DFT results

* LaTeCl [P4/nmm], -1.2% [110] uniaxial strain: SCAN atomic volume 28.5 A^3/atom
* Cu [Fm-3m]: r2SCAN atomic volume 11.5 A^3/atom [experiment: volume 11.83 Å³/atom (diffraction)]
* HfGeO4 [I41/a], -3% biaxial strain in the (001) plane: rev-vdW-DF2 calculated energy gap 4.58 eV
* LiCu4PBi2 [P4/mmm]: PET-OMat-S (machine-learned potential) formation enthalpy 0.05 eV atom⁻¹
* Pb2ZrSnO6 [P4mm], biaxially strained by -2.25% in the (100) plane, cell otherwise fixed: PBE calculated energy gap 2.38 eV
* LuScO3 [P2/m]: SevenNet-0 (machine-learned potential) formation enthalpy -3.55 eV atom⁻¹
* WTe2, sheet, +3% uniaxial strain along a shortest lattice vector: SCAN calculated smallest valence-to-conduction band gap at the same k-point 1.056 eV
* Zn2AsBr [R3m], +0.75% [11-20] uniaxial strain: PET-OMAD-S (machine-learned potential) atomic volume 25.0 A^3/atom